First-principles data

PBEsol run on Al4Y5La (space group P4/mmm) (remark: without LO-TO splitting) finished: highest Γ-point phonon frequency = 238 cm⁻¹
PBEsol run on Ga2Li2S3Se (space group C2), +6.75% shear strain between [001] and [010] (remark: without LO-TO splitting) finished: highest Γ-point phonon frequency = 381 cm⁻¹
PET-MAD-S 1.6 (machine-learned potential) run on Cd4SSeTe2 (space group P3m1) (remark: without LO-TO splitting) finished: highest Γ-point phonon frequency = 265 cm⁻¹
EAM (force field) run on Au5Pt (space group C2/m), at 12 GPa (remark: without LO-TO splitting) finished: highest Γ-point phonon frequency = 159 cm⁻¹
rVV10 run on Pb2Sb2STe4 (space group R3m) (remark: without LO-TO splitting) finished: highest Γ-point phonon frequency = 192 cm⁻¹
r2SCAN run on alpha-stannous sulfide, -1.2% biaxial strain in the (010) plane (remark: without LO-TO splitting) finished: highest Γ-point phonon frequency = 295 cm⁻¹
r2SCAN run on SnBi2O5 (space group Cmc2_1) (remark: without LO-TO splitting) finished: highest Γ-point phonon frequency = 740 cm⁻¹
r2SCAN run on hexagonal-diamond germanium (remark: without LO-TO splitting) finished: highest Γ-point phonon frequency = 295 cm⁻¹; vs observed: highest zone-centre phonon = 299 cm⁻¹ (4-layer polytype, powder, Raman)
vdW-DF3-opt1 run on 1T-hafnium(IV) selenide (space group P-3m1), -0.8% uniaxial strain along [1-100] (remark: without LO-TO splitting) finished: highest Γ-point phonon frequency = 218 cm⁻¹
MACE-MPA-0 (machine-learned potential) run on TiHfO (space group P3m1) (remark: without LO-TO splitting) finished: highest Γ-point phonon frequency = 358 cm⁻¹
r2SCAN run on SnCdF6 (space group Fm-3m) (remark: without LO-TO splitting) finished: highest Γ-point phonon frequency = 639 cm⁻¹
PET-OMAD-S (machine-learned potential) run on pyrite-type silicon(IV) oxide, at 1.5 GPa (remark: without LO-TO splitting) finished: highest Γ-point phonon frequency = 810 cm⁻¹; vs observed: SiO2 (rutile (stishovite), P42/mnm) at ambient pressure: highest zone-centre phonon = 967 cm⁻¹ (Raman scattering)
r2SCAN run on AlGaTa2O8 (space group Cm) (remark: without LO-TO splitting) finished: highest Γ-point phonon frequency = 947 cm⁻¹
r2SCAN run on KB2AsO6 (space group R-3) (remark: without LO-TO splitting) finished: highest Γ-point phonon frequency = 1238 cm⁻¹
MACE-MPA-0 (machine-learned potential) run on ScYOSe2 (space group P4/nmm) (remark: without LO-TO splitting) finished: highest Γ-point phonon frequency = 509 cm⁻¹
r2SCAN run on Sc3Zn2Ge (space group P-3m1) (remark: without LO-TO splitting) finished: highest Γ-point phonon frequency = 249 cm⁻¹
PBEsol run on MgCs2H4 (space group I4/mmm) (remark: without LO-TO splitting) finished: highest Γ-point phonon frequency = 1034 cm⁻¹
PET-OMAD-S (machine-learned potential) run on LiIrS2 (space group P-3m1) (remark: without LO-TO splitting) finished: highest Γ-point phonon frequency = 337 cm⁻¹
r²SCAN+D3(BJ) run on SnGe2S5Te (space group P1), on the lattice of Hf2SnS5Te (remark: without LO-TO splitting) finished: highest Γ-point phonon frequency = 332 cm⁻¹
MACE-MPA-0 (machine-learned potential) run on niobium gallium carbide MAX phase (remark: without LO-TO splitting) finished: highest Γ-point phonon frequency = 509 cm⁻¹
r2SCAN run on HfTlKF6 (space group P312) (remark: without LO-TO splitting) finished: highest Γ-point phonon frequency = 574 cm⁻¹
PBEsol run on HfCu2 (space group P6/mmm) (remark: without LO-TO splitting) finished: highest Γ-point phonon frequency = 245 cm⁻¹
Stillinger-Weber (force field) run on HgZnTe2 (space group P3m1), -1.5% biaxial strain in the (11-20) plane (remark: without LO-TO splitting) finished: highest Γ-point phonon frequency = 274 cm⁻¹
HSE06 run on Pd2YGe2 (space group I4/mmm), +1% uniaxial strain along [100] (remark: without LO-TO splitting) finished: highest Γ-point phonon frequency = 266 cm⁻¹
PET-MAD-S 1.6 (machine-learned potential) run on Ti4BN3 (space group Pm-3m) (remark: without LO-TO splitting) finished: highest Γ-point phonon frequency = 674 cm⁻¹
PET-MAD-S 1.6 (machine-learned potential) run on HgZn2CdTe4 (space group Pm) (remark: without LO-TO splitting) finished: highest Γ-point phonon frequency = 178 cm⁻¹
rVV10 run on bromine(I) chloride (BrCl) (space group Cmcm), +1% biaxial strain in the (100) plane, other dimensions held (remark: doubtful: it relaxed to a cell whose proportions differ from the given one's by over 8%; without LO-TO splitting) finished: highest Γ-point phonon frequency = 256 cm⁻¹
r2SCAN run on Tl2YLaTe3S (space group Pm) (remark: without LO-TO splitting) finished: highest Γ-point phonon frequency = 216 cm⁻¹
PBEsol run on Cd2Au3 (space group I4/mmm) (remark: doubtful: it relaxed to a cell whose proportions differ from the given one's by over 8%; without LO-TO splitting) finished: highest Γ-point phonon frequency = 142 cm⁻¹
PBEsol run on Pd3W (space group I4/mmm), at 5 GPa (remark: without LO-TO splitting) finished: highest Γ-point phonon frequency = 239 cm⁻¹
r2SCAN run on LaAuSO2 (space group P21), -1.2% biaxial strain in the (001) plane (remark: without LO-TO splitting) finished: highest Γ-point phonon frequency = 580 cm⁻¹
HSE06 run on Sr6S5Se (space group C2/m) (remark: without LO-TO splitting) finished: highest Γ-point phonon frequency = 240 cm⁻¹